[HSE06] normal spinel magnesium aluminate, substitutional Te impurity at the Mg site, 1 in every 8 substituted: lattice parameter a = 8.162 Å, mean distance between the dopant and its 4 nearest neighbours = 2.217 Å, volumetric strain based on volume per atom = 3.135 %
[PBEsol] tetragonal NiMoTiHf(110) surface (space group P4mm, No. 99), d_slab = 4.5 Å (remark: doubtful): near-Fermi-level density of states (DOS, window half-width ≈ 0.2 eV) = 1.230 states/eV per atom
[PBEsol] AuBiO2 (space group P21/m), (010) surface, 10.9 Å film: E_vac − E_CBM = 3.71 eV
[PBEsol] tetragonal AlZn3Zr4(110) surface (space group P4/mmm, No. 123), d_slab = 8.6 Å: WF = 3.84 eV
[vdW-DF-cx] MgZr2Mo (space group P4/mmm), (110) surface, 9.6 Å film: near-Fermi-level density of states (DOS, window half-width ≈ 0.2 eV) = 1.143 states/eV per atom
[PBEsol] WCo5Al4 (space group P4/mmm): near-Fermi-level density of states (DOS, window half-width ≈ 0.2 eV) = 0.474 states/eV per atom, modulus of rigidity (Hill average) = 131.6 GPa, Hill Young's modulus EH = 328.2 GPa, stiffness matrix element C11 = 369.4 GPa, stiffness matrix element C12 = 134.9 GPa, stiffness matrix element C13 = 154.4 GPa
[HSE06] SrCu2SiS4 (space group I-42m), (100) surface, 6.1 Å film: E_surf = 0.34 J/m²
[PBEsol] NiCoGe, (10-10) film, film thickness ~11 Å, plane indexed on the ordered lattice, Ir replacing the outermost Co atoms: net spin moment = 0.04 μ_B/atom
[PBEsol] tetragonal Mo4BSi(101) surface (space group P4/mcc, No. 124), d_slab = 9.2 Å: WF = 4.30 eV
[rev-vdW-DF2] monoclinic Ga4Ge4TeS3 (space group Pm, No. 6): volumetric mass density = 4.526 g/cm3, ⟨dNN⟩ = 2.426 Å, lattice parameter a = 6.699 Å, cell length b = 3.886 Å, c-axis length = 11.39 Å, lattice angle β of the conventional cell = 101.2 °
[HSE12s] hexagonal Bi3Ca5 (space group P6_3/mcm, No. 193), neutral vacancy on the Bi sublattice, cell size N_atoms = 32: near-Fermi-level density of states (DOS, window half-width ≈ 0.4 eV) = 0.281 states/eV per atom
[r2SCAN+D3(BJ)+SOC] Ba2Ag3GaAl4 (space group P-4m2), Cu substituting for Ag (5-fold site), 6.67% Cu: near-Fermi-level density of states (DOS, window half-width ≈ 0.4 eV) = 0.525 states/eV per atom
[r²SCAN] orthorhombic Nb4Ti2ZrHfGe4 (space group Amm2, No. 38): volumetric mass density = 8.023 g/cm3, ⟨dNN⟩ = 2.700 Å, c-axis length = 14.62 Å, average distance from Hf to its 5 nearest neighbors = 2.741 Å, average distance from Zr to its 5 nearest neighbors = 2.744 Å
[PBEsol] tetragonal NbFeGe2 (space group P4/nmm, No. 129): ΔHf = -0.33 eV atom⁻¹
[PBEsol] cubic CuSbTe (space group P2_13, No. 198), substitutional Se impurity at the Te site, 1 in every 8 substituted: near-Fermi-level density of states (DOS, window half-width ≈ 0.4 eV) = 0.458 states/eV per atom
[WC] RuAl2 (space group Fddd), Ca substituting for Ru, 1 in 8: maximum local spin moment = 0.000 μ_B
[HSE06] BiIn2GaS6 (space group P21/m), (010) surface, 5.7 Å film: E_surf = 0.43 J/m²
[PET-MAD-S 1.6 (machine-learned potential)] auricupride (Cu3Au), substitutional Ge impurity at the Au site, 1 in every 8 substituted: ΔE_sub = 0.52 eV
[PBEsol] monoclinic La5As3PSb (space group Cm, No. 8): near-Fermi-level density of states (DOS, window half-width ≈ 0.4 eV) = 0.220 states/eV per atom, energy of mixing ΔE_mix (reference states: La5P4Sb and La5As4Sb, both in space group C2/m) = 1.657 meV per atom
[PBEsol] AuAgF6 (space group P312), O substituting for F, 1 in 18: net magnetic moment of the simulation cell (spin only) = 1 μ_B, maximum local spin moment = 0.432 μ_B
[PBEsol] ZrTiPt2Pd4 (space group P4/mmm) (remark: doubtful: the average over energy may be far from the value at the Fermi level itself, and can even change the other way): near-Fermi-level density of states (DOS, window half-width ≈ 0.4 eV) = 0.547 states/eV per atom
[PBEsol] rhombohedral Ni4Co2Fe (space group R3m, No. 160): ΔHf = 0.00 eV atom⁻¹
[PBEsol] orthorhombic ordered Mg0.5Hg0.5S (space group Pmc2_1, No. 26) (remark: doubtful): ε∞ (isotropic average) = 6.200, directionally averaged long-wavelength refractive index = 2.490
[PBEsol] tetragonal Ni3AgLa2As4 (space group P-4m2, No. 115) (remark: doubtful: the average over energy may be far from the value at the Fermi level itself, and can even change the other way): near-Fermi-level density of states (DOS, window half-width ≈ 0.4 eV) = 0.427 states/eV per atom
[rVV10] tetradymite Bi2Te2S, substitutional Er impurity at the Bi site, 1 in every 14 substituted: calculated widest DOS gap near the Fermi level EF = 0.327 eV, calculated gap between the highest occupied and lowest unoccupied levels = 0.000 eV [expt.: undoped Bi2Te2S (R-3m): band gap = 0.22 eV (polycrystal, from the Seebeck coefficient against temperature)]
[TM] LaYBi2 (space group R-3m), (11-20) surface, 9.1 Å film: WF = 3.64 eV
[TM] rhombohedral MoTa4(0001) surface (space group R-3m, No. 166), d_slab = 14.1 Å: WF = 3.70 eV
[MACE-MPA-0 (machine-learned potential)] orthorhombic Ga2BaSi2(100) surface (space group Cmcm, No. 63), d_slab = 6.4 Å: E_surf = 0.60 J/m²
[MVS] tetragonal TiSc2As3(110) surface (space group I4/mmm, No. 139), d_slab = 8.0 Å: calculated band gap Eg = 0.00 eV
[GAM] YbCu2 (space group P63/mmc), neutral Cu-on-Yb antisite, 36-atom cell (remark: doubtful): near-Fermi-level density of states (DOS, window half-width ≈ 0.4 eV) = 0.433 states/eV per atom
[HSE06] tetragonal NbHf2CN2 (space group I4mm, No. 107), substitutional Ti impurity at the Hf site (next to 4 C and 2 N), 1 in every 10 substituted (remark: doubtful: it includes the strain energy of another functional's geometry): ΔE_sub = -0.09 eV
[PBEsol] tetragonal AgRb5O2Te (space group P4/mmm, No. 123), substitutional Zn impurity at the Ag site, 1 in every 4 substituted: net magnetic moment of the simulation cell (spin only) = 0.926 μ_B, maximum local spin moment = 0.020 μ_B